We ran RPA on Heusler AlCo$_{2}$Ti (Fm$\bar{3}$m, #225) (geometry optimized with r2SCAN) (remark: from ferromagnetic hcp Co and hcp Ti) and found that its formation energy is -0.5 eV/atom. When it is measured, the formation enthalpy is -220 kJ/mol (powder, 298 K, high-temperature direct synthesis calorimetry).
We ran rVV10 on rhombohedral titanium(III) fluoride and found that its formation energy is -3.5 eV/atom. In experiments on it, the formation enthalpy is -1435.5 kJ/mol (298.15 K).
We ran LAK on iseite (Mn$_{2}$Mo$_{3}$O$_{8}$) and found that its formation energy is -2.2 eV/atom.
We ran revTPSS on δ-molybdenum mononitride (P6$_{3}$mc, #186) and found that its formation energy is -0.5 eV/atom. In experiments on MoN (phase not stated), the formation enthalpy is -17 kcal/mol.
When NaO$_{6}$ScSe$_{2}$ (Pnma, #62) is calculated with vdW-DF2, the formation energy is -1.9 eV/atom.
When sodium sulphite (P$\bar{3}$, #147) is calculated with PBE, the formation energy is -1.7 eV/atom. As measured, it has a formation enthalpy of -1100.8 kJ/mol (298 K).
We ran r²SCAN+D4 on CaO$_{3}$Pt (Cmcm, #63) and found that its formation energy is -1.8 eV/atom.
We ran HSE06 on Magnéli phase tetratitanium heptoxide and found that its formation energy is -3.1 eV/atom. Measurements on it find a formation enthalpy of -3404.5 kJ/mol (single crystal, 298.15 K, 3rd law equilibria).
When 1T-hafnium ditelluride (P$\bar{3}$m1, #164) is calculated with vdW-DF-cx, the formation energy is -0.8 eV/atom.
When YIG garnet is calculated with LDA, the formation energy is -2.4 eV/atom. Measurements on it find a formation enthalpy of -4980 kJ/mol (cubic garnet, powder, 298 K, oxide melt drop solution calorimetry).
We ran RPBE on L12 PbPd$_{3}$ and found that its formation energy is -0.3 eV/atom. In the lab, PbPd3 (Pm-3m) shows a formation enthalpy of -118 kJ/mol, or -0.307 eV per atom (give or take 0.032, by direct synthesis calorimetry).
When cubic silicon hexaboride is calculated with vdW-DF3-opt2, the formation energy is 0.4 eV/atom. Experimentally, SiB6 (phase not stated) has a formation enthalpy of -0.181 eV/atom.